Computed values

CSi₅ [P6̄m2], neutral vacant carbon site, 36-atom host supercell by r2SCAN (remark: doubtful: a label or description may not fit the structure that was computed) => density of states within about 0.4 eV of the Fermi level 0.199 states/eV per atom
GaS, sheet by PBE => lattice constant a 3.626 Å, lattice constant b 6.277 Å, mean distance to the nearest neighbour 2.358 Å, height between the outermost atoms 4.644 Å, mean distance from S to its 3 nearest neighbours 2.358 Å
TaSe₂, 2D form by optB88-vdW (remark: doubtful) => density of states within about 0.4 eV of the Fermi level 0.662 states/eV per atom
WMo₃N₄ [P6̄m2], oxygen at the nitrogen position (next to 3 Mo and 3 W), sublattice concentration 1/16 by PBEsol => lattice constant a 2.834 Å, lattice constant c 11.39 Å, mean distance from the doped site to its 6 nearest neighbours 2.231 Å, change in volume per atom 0.488 %
carobbiite (KF), (001)-oriented surface, d_slab = 10.6 Å by HSE06@PBE => ionization potential 7.83 eV [experiment: KF (Fm-3m): ionisation energy = 10.44 eV (photoelectric threshold)]
ZrHfC₂ [R3̄m], (101̄0)-oriented surface, d_slab = 5.7 Å by PBEsol => density of states within about 0.2 eV of the Fermi level 0.696 states/eV per atom
VAsBr [P3m1], 2D form, N = 3 layers by PBE+D3(BJ) => mean distance to the nearest neighbour 2.510 Å, height between the outermost atoms 15.52 Å, mean spacing of the layers 6.115 Å
RbO₃I [R3m] by r2SCAN => mean electronic relative permittivity 3.316, long-wavelength refractive index (mean over directions) 1.821, birefringence (extraordinary less ordinary index) -0.133
CsRbB2C14 [Cm], neutral B interstitial, 36-atom cell by PBEsol => net spin moment of the cell 0.999 μB
WMoSSe₃ [Pmn2₁] by rVV10 => calculated widest gap near the Fermi level 0.801 eV, calculated gap between filled and empty levels 0.801 eV
Na₃AsS₄ [I4̄3m], (001)-oriented surface, d_slab = 10.5 Å by PET-MAD-S 1.6 (machine-learned potential) => surface energy 0.31 J/m²
L10 PdPt [P4/mmm] by PBEsol (remark: doubtful) => density of states within about 0.4 eV of the Fermi level 1.519 states/eV per atom
LaNbO₄ [I4₁/a] by PBE => lattice constant a 5.435 Å, lattice constant c 11.74 Å, density 5.664 g/cm³, mean distance to the nearest neighbour 1.984 Å, shortest distance between two atoms 1.876 Å [experiment: LaNbO4 (monoclinic, C2/c): density = 5.906 g/cm³ (powder, X-ray density, XRD unit cell)]
rhombohedral BiFeO₃ by PBE (remark: not the ground state) => lattice constant a 5.570 Å, lattice constant c 13.87 Å, density 8.361 g/cm³, mean distance to the nearest neighbour 2.060 Å, mean distance from Fe to its 6 nearest neighbours 2.023 Å [experiment: a = 5.58, c = 13.857 Å (powder X-ray diffraction), density = 8.31 g/cm³ (polycrystal, pycnometer)]
TaWSSe3 [P3m1], neutral Ta vacancy, 24-atom cell by PBE+D3(BJ) => density of states within about 0.4 eV of the Fermi level 0.242 states/eV per atom
Ga₂PSb [P4̄m2], neutral vacant antimony site, 32-atom host supercell by PBE => mean outward shift of the defect site's first shell of neighbours -0.460 Å, largest shift of a host atom 0.673 Å
SrZnO₂ [Pnma], (001)-oriented surface, d_slab = 11.3 Å by PBEsol => ionization potential 5.41 eV
Al5InSbAs4P [Cm] by PBEsol => mean distance from In to its 4 nearest neighbours 2.628 Å, mean distance from Al to its 4 nearest neighbours 2.482 Å
In₃P₂As [I4̄m2] by PBEsol => shear modulus (Hill average) 30.69 GPa, Young's modulus (Hill average) 79.41 GPa, elastic constant C11 112.2 GPa, elastic constant C12 29.58 GPa, elastic constant C13 50.81 GPa
In₃Al₂GaZn₃O₁₂ [Cm] by SevenNet-l3i5 (machine-learned potential) => bulk modulus 159 GPa
Ti2CrN3 [Immm] by PBEsol => net magnetic moment 0.31 μB per atom
BiSb₃SeTe₅ [P1], bromine at the tellurium position (next to 1 Bi and 5 Sb), sublattice concentration 1/15 by PBEsol => lattice constant a 4.265 Å, lattice constant b 7.436 Å, lattice constant c 10.18 Å, mean distance from the doped site to its 6 nearest neighbours 3.207 Å, change in volume per atom 0.219 %
Hg₂TeS [P4̄m2] by LDA => shear modulus (Hill average) 11.56 GPa, Young's modulus (Hill average) 32.38 GPa, energy of mixing from HgTe and HgS in the F-43m structure 31.91 meV/atom, Poisson's ratio (Hill average) 0.401, longitudinal speed of sound in a polycrystal 2.957 km/s, transverse speed of sound in a polycrystal 1.202 km/s
Si₂CGe [Cm] by PBEsol => shortest distance between two atoms 1.904 Å